{"compound": "orthorhombic Cu₂HgSnSe₄", "space_group": "Amm2, No. 38", "method": "r²SCAN", "volume [Å³/atom]": 24.9, "lab value": "Cu2HgSnSe4 (I-42m): volume = 24.25 Å³/atom (diffraction)"}
{"compound": "CdIn2GeN4", "space_group": "I-42m", "system": "neutral Cd vacancy, 32-atom cell", "method": "HSE", "computed max. energy gap near EF [eV]": 1.252, "computed HOMO-LUMO gap [eV]": 1.252, "M_tot per cell [μB]": 2, "largest atomic spin magnetic moment [μB]": 0.381}
{"compound": "zinc-blende GaP", "space_group": "F-43m", "system": "Re substituting for Ga, 1 in 16", "method": "GGA-PBEsol", "substitution energy [eV]": 2.45}
{"compound": "orthorhombic YLuCu₂C₂", "space_group": "Fmmm, No. 69", "method": "LDA+SOC", "remark": "doubtful: it includes the strain energy of another functional's geometry", "ΔHf [eV/atom]": -0.19}
{"compound": "Cu2ZnGeTe4", "space_group": "I-4", "system": "Cr substituting for Cu (site 2 of 2), 1 in 8", "method": "r²SCAN", "remark": "doubtful: the moment doesn't fit the electron count, so bands are partly filled on this k-mesh", "computed max. energy gap near EF [eV]": 0.317, "computed HOMO-LUMO gap [eV]": 0.000}
{"compound": "CaYZn4", "space_group": "Immm", "method": "HSE", "DOS near EF (about ±0.2 eV) [states/eV per atom]": 0.443}
{"compound": "VRh5", "system": "(010) film, about 11 Å thick", "method": "GGA-PBEsol", "lattice parameter along the a axis [Å]": 3.764, "b lattice parameter [Å]": 3.781, "mean nearest-neighbour distance [Å]": 2.566, "thickness excluding van der Waals radii [Å]": 9.154}
{"compound": "monoclinic Cr₂Ag₂SbS₆(010) surface", "space_group": "C2/m, No. 12", "system": "5.4 Å film", "method": "HSE", "ionization potential [eV]": 5.46}
{"compound": "monoclinic Pd₅Au₇", "space_group": "C2/m, No. 12", "method": "GGA-PBEsol", "lowest zone-center optical phonon frequency (negative if imaginary) [cm-1]": 41.76}
{"compound": "orthorhombic ZnAlNO", "space_group": "Pca2₁, No. 29", "method": "r2SCAN+D3(BJ)-ATM", "volume [Å³/atom]": 10.9}
{"compound": "trigonal In₄N₃P", "space_group": "P3m1, No. 156", "system": "neutral missing phosphorus atom, 32-atom cell", "method": "GGA-PBEsol", "DOS near EF (about ±0.4 eV) [states/eV per atom]": 0.119}
{"compound": "orthorhombic Pb₆S₅Se", "space_group": "Pmmm, No. 47", "system": "neutral selenium on the sulfur site (site 1 of 3), 24-atom cell", "method": "BEEF-vdW", "computed max. energy gap near EF [eV]": 0.471, "computed HOMO-LUMO gap [eV]": 0.471}
{"compound": "cubic BYNO(110) surface", "space_group": "Fm3̄m, No. 225", "system": "5.9 Å film", "method": "HSE06@PBE", "computed Eg [eV]": 3.68, "lab value": "bulk Ba2YNbO6 (Fm-3m): band gap = 3.8 eV (powder, diffuse reflectance)"}
{"compound": "cubic InNiBi(110) surface", "space_group": "F4̄3m, No. 216", "system": "9.0 Å film", "method": "optPBE-vdW", "workfunction [eV]": 4.36}
{"compound": "tetragonal Mg₂NbRh₄In", "space_group": "P4/mmm, No. 123", "system": "gallium on the indium site, 1 in 4", "method": "r²SCAN", "substitution energy [eV]": -0.33}
{"compound": "In2Ge2O7", "space_group": "Fd-3m", "system": "Mn substituting for Ge, 1 in 8", "method": "BEEF-vdW", "remark": "doubtful: it includes the strain energy of another functional's geometry", "substitution energy [eV]": -0.30}
{"compound": "SnSi4CGe4", "space_group": "I-4m2", "system": "neutral Si-on-C antisite, 50-atom cell", "method": "GGA-PBEsol", "average outward movement of the atoms coordinating the defect site [Å]": 0.359, "largest displacement of a host atom [Å]": 0.365}
{"compound": "Cu2InAlO4", "space_group": "Imm2", "system": "Ge substituting for In, 1 in 4", "method": "HSE", "computed max. energy gap near EF [eV]": 1.384, "computed HOMO-LUMO gap [eV]": 0.000}
{"compound": "rhombohedral Co₂PtNi₃(0001) surface", "space_group": "R3̄m, No. 166", "system": "18.5 Å film", "method": "HSE", "remark": "doubtful: the cells may be in different spin or electronic states, so their differences needn't come from the stated change", "magnetization M [μ_B/atom]": 1.20}
{"compound": "monoclinic Cd₂HfSnO₆", "space_group": "P2₁/c, No. 14", "method": "SevenNet-0 (machine-learned potential)", "ΔHf [eV/atom]": -2.01}
{"compound": "Sr2NH", "space_group": "P-3m1", "method": "r²SCAN", "elastic constant C44 [GPa]": 12.87, "Voigt-Reuss-Hill Poisson ratio ν_VRH": 0.251, "longitudinal sound velocity vl (polycrystalline) [km s⁻¹]": 4.242, "transverse wave speed cT in a polycrystalline solid [km s⁻¹]": 2.445, "elastic Debye temperature θD [K]": 299.4}
{"compound": "tetragonal Hf₂AgZn₂(100) surface", "space_group": "P4/mbm, No. 127", "system": "10.0 Å film", "method": "r2SCAN+rVV10", "DOS near EF (about ±0.2 eV) [states/eV per atom]": 0.741}
{"compound": "hexagonal Ru₂B₃", "space_group": "P6₃/mmc, No. 194", "system": "silver on the ruthenium site, 1 in 16", "method": "r2SCAN+rVV10", "DOS near EF (about ±0.4 eV) [states/eV per atom]": 0.215}
{"compound": "L12 UIr₃(111) surface", "system": "4.6 Å film", "method": "GGA-PBEsol", "workfunction [eV]": 4.10}
{"compound": "trigonal Cs₂FeF₆(112̄0) surface", "space_group": "P3̄m1, No. 164", "system": "9.1 Å film", "method": "r²SCAN", "mean nearest-neighbour distance [Å]": 2.080, "separation of the film's two opposite outermost atomic planes [Å]": 8.546, "min. internuclear distance [Å]": 1.751}
{"compound": "tetragonal PbSiGe₆", "space_group": "I4̄, No. 82", "method": "PET-OMat-S (machine-learned potential)", "elastic Debye temperature θD [K]": 281.1}
{"compound": "trigonal Sc₃RuGa₂Al₃", "space_group": "P31m, No. 157", "system": "neutral ruthenium interstitial, 27-atom cell, from the pure elements", "method": "PET-MAD-S 1.6 (machine-learned potential)", "defect formation energy [eV]": 2.10}
{"compound": "tetragonal Cs₃PtO₄", "space_group": "I4/mmm, No. 139", "system": "nitrogen on the oxygen site, 1 in 16", "method": "LDA", "remark": "doubtful: it includes the strain energy of another functional's geometry", "substitution energy [eV]": 3.23}
{"compound": "trigonal lanthanum fluoride", "system": "chlorine on the fluorine site (next to 6 F and 3 La), 1 in 54", "method": "GGA-PBEsol", "substitution energy [eV]": 3.04}
{"compound": "monoclinic Hf₄ZrS₈Te₂", "space_group": "C2/m, No. 12", "system": "sheet, 1 layer", "method": "r²SCAN", "computed Eg [eV]": 0.30}
{"compound": "tetragonal Cd₃Zn₂SeTe₄(100) surface", "space_group": "I4̄m2, No. 119", "system": "8.8 Å film", "method": "GGA-PBEsol", "conduction band minimum below the vacuum level [eV]": 3.91}
{"compound": "monoclinic LiSr₂Fe₂N₃", "space_group": "C2/c, No. 15", "system": "neutral iron on the strontium site, 32-atom cell", "method": "SOGGA", "DOS near EF (about ±0.4 eV) [states/eV per atom]": 0.403, "spin polarisation near the Fermi level [%]": -9.37, "M_tot per cell [μB]": 2.41, "largest atomic spin magnetic moment [μB]": 2.341}